Calculated properties

- sanguite (KCuCl3) in P21/c, no. 14, (010) slab, 13.7 Å film: vdW-DF2 (remark: not the ground state; doubtful: it includes the strain energy of another functional's geometry) surface energy 0.3 J/m2
- RhCo5Ni (11-20) surface in R3m, no. 160, 5.0 Å film: PBEsol magnetic moment 1.5 μB/atom
- FeAl (001) surface in Imma, no. 74, 12.2 Å film: PBEsol+DMFT calculated band gap 0.0 eV [experiment: bulk FeAl (Pm-3m): band gap = 0 eV (metallic, no gap)]
- Sc4RhPd2Ga in R-3m, (10-10) surface, 4.0 Å film: PBEsol work function 3.3 eV
- In4Al2NP5 in Pm, no. 6, neutral Al on the P site (site 1 of 5), 24-atom cell, from the pure elements: r2SCAN (remark: doubtful) formation energy 3.7 eV
- SrIn5 (10-10) surface in P6/mmm, no. 191, 9.0 Å film: HISS calculated band gap 0.0 eV
- NbAgGa2 in P4/mmm, Zn substituting for Ga, 1 in 16: r2SCAN substitution energy 0.1 eV
- alpha-MoO3 in Pnma: HSE06+SOC calculated widest gap near the Fermi level 3.071 eV, calculated gap between filled and empty levels 3.071 eV [experiment: band gap = 3.2 eV (orthorhombic alpha-MoO3)]